{"compound": "Pb2MnO4", "space_group": "P-421c", "method": "r²SCAN+U", "volume [Å³ per atom]": 15.3, "experiment": "volume = 14.98 Å³/atom (diffraction)"}
{"compound": "Ba₂BiCdO₆", "space_group": "I4/m, #87", "method": "r²SCAN", "root-mean-square Fermi velocity [10⁵ m/s]": 3.08, "plasma frequency along a [eV]": 2.51, "plasma frequency along b [eV]": 2.51, "plasma frequency along c [eV]": 2.55}
{"compound": "HfV3O9", "space_group": "Cc", "method": "r²SCAN+U", "energy of formation [eV per atom]": -2.69}
{"compound": "antiperovskite BiCa₃N", "space_group": "Pm-3m, #221", "method": "AMSET without the carriers' screening of phonons (r²SCAN's bands fitted to HSE06's, with spin-orbit coupling)", "mobility of holes at 900 K by AMSET [cm²/(V s)]": 54, "peak power factor with holes at 900 K by AMSET [μW/(cm K²)]": 7.6, "Seebeck coefficient with 10¹⁹ holes per cm³ at 900 K by AMSET [μV/K]": 266, "peak figure of merit with holes at 900 K for an assumed lattice": 0.50, "mobility of holes at 900 K by AMSET along the second-best axis [cm²/(V s)]": 54, "rate at which polar phonons scatter holes in the pure crystal at 900 K [per ps]": 148.1}
{"compound": "Ca₂N₅Ta₂Ti", "space_group": "R3m, #160", "method": "r²SCAN", "contrast of the reflectance between polarisations at 555 nm [points]": 12}
{"compound": "LiRhSiTi", "space_group": "F-43m, #216", "system": "temperature: 300", "method": "Boltzmann equation in r²SCAN", "mean lattice thermal conductivity at 300 K by the Boltzmann equation in r2SCAN [W/(m K)]": 20.97, "lattice thermal conductivity in its worst direction at 300 K by the Boltzmann equation in r2SCAN [W/(m K)]": 20.97, "ratio of the best direction's lattice thermal conductivity to the worst's at 300 K by the Boltzmann equation in r2SCAN": 1.00, "mean width of the phonons, as a share of their frequency, at 300 K by the Boltzmann equation in r2SCAN [%]": 0.40, "share of the lattice thermal conductivity that is tunnelling between modes at 300 K by the Boltzmann equation in r2SCAN [%]": 1.00}
{"compound": "CaOs₄Y", "space_group": "P6₃mc, #186", "system": "gap: HSE06", "method": "Meep, on PBEsol", "mask's difference in best focus between two pitches [nm]": 9.5, "contrast of the mask's dense lines [%]": 93.3}
{"compound": "Cs₃Ge₂Pb₂Rb", "space_group": "C2, #5", "method": "Boltzmann equation in r²SCAN+rVV10", "share of the lattice thermal conductivity that is tunnelling between modes at 300 K by the Boltzmann equation in r2SCAN [%]": 45.34, "ratio of the best direction's lattice thermal conductivity to the worst's at 300 K by the Boltzmann equation in r2SCAN": 1.16, "lattice thermal conductivity in its worst direction at 300 K by the Boltzmann equation in r2SCAN [W/(m K)]": 0.19, "mean width of the phonons, as a share of their frequency, at 300 K by the Boltzmann equation in r2SCAN [%]": 7.39, "mean lattice thermal conductivity in r2SCAN with dispersion forces at 300 K [W/(m K)]": 0.20}
{"compound": "ZnBe31O32", "space_group": "I-4m2", "system": "temperature: 300", "method": "r²SCAN", "lattice thermal conductivity along c at 300 K by the Boltzmann equation in r2SCAN [W/(m K)]": 110.44}
{"compound": "Au₆BrCs₂(11-26) surface", "space_group": "P-3, #147", "method": "r²SCAN+rVV10", "work function [eV]": 3.26}
{"compound": "CaNb₂O₄", "space_group": "Pbcm, #57", "method": "HSE", "remark": "without LO-TO splitting", "top optical phonon [cm⁻¹]": 732}
{"compound": "Ca2GeTeO7", "space_group": "Imma", "system": "carriers: both", "method": "HSE06 with spin-orbit coupling where it matters, at 300 K", "density-of-states mass of the electrons in HSE06 [mₑ]": 0.35, "density-of-states mass of the holes in HSE06 [mₑ]": 3.33}
{"compound": "rock-salt scandium monoselenide", "method": "r²SCAN", "resistivity at 300 K [μΩ cm]": 66.6}
{"compound": "Li4BaSe3", "space_group": "R-3m", "system": "temperature: 300, bands: hse06, carriers: holes, doping: 19", "method": "perturbation theory (r²SCAN)", "electronic permittivity, as AMSET was given it": 4.4}
{"compound": "Ba₄FeN₂Zn", "space_group": "P4/mmm, #123", "method": "r²SCAN, for the best-conducting or the mean polarisation", "remark": "above a zero of ε1 at 1.18 eV that is too damped to count", "energy of the lowest plasmon for the best-conducting or the mean polarisation [eV]": 8.44}
{"compound": "Nb₃O₆Zr", "space_group": "P6₃22, #182", "method": "r²SCAN", "volume [Å³ per atom]": 12.0}
{"compound": "Ga₂PTe", "space_group": "P-3m1, #164", "method": "r²SCAN", "bulk modulus [GPa]": 27}
{"compound": "Sr4Sb2Se", "space_group": "I-42d", "method": "HSE", "calculated band gap [eV]": 1.74}
{"compound": "aluminum arsenate", "space_group": "P2/c, #13", "method": "r²SCAN", "energy of formation [eV per atom]": -2.14, "experiment": "AlAsO4 (P3121): formation enthalpy = -1431.1 kJ/mol (298.15 K)"}
{"compound": "Ge₂Hf₂RbTe₂", "space_group": "I4/mmm, #139", "method": "a learned potential, on a structure that the potential relaxed and DFT didn't", "volume by a learned potential, on a structure that it relaxed and DFT didn't [Å³ per atom]": 24.38, "formation energy by a learned potential, on a structure that it relaxed and DFT didn't [eV per atom]": -0.847, "energy above rivals by a learned potential, on a structure that it relaxed and DFT didn't [meV per atom]": 48}
{"compound": "C₈Nb", "space_group": "P6/mmm, #191", "method": "r²SCAN", "volume [Å³ per atom]": 9.4}
{"compound": "CoGa₂Ni", "space_group": "Fm-3m, #225", "method": "r²SCAN+rVV10", "density [g/cm³]": 9.03, "energy above competing phases [meV/atom]": 25, "cohesive energy [eV/atom]": 4.29, "states at Fermi level [per eV per atom]": 0.23}
{"compound": "CHf₂S MAX phase", "method": "r²SCAN", "density [g/cm³]": 11.21, "energy above competing phases [meV/atom]": -45, "cohesive energy [eV/atom]": 7.31, "states at Fermi level [per eV per atom]": 0.144}
{"compound": "CuO₈P₂Sr₂", "space_group": "C2/m, #12", "method": "r²SCAN+U", "shear modulus [GPa]": 31, "Young's modulus [GPa]": 82}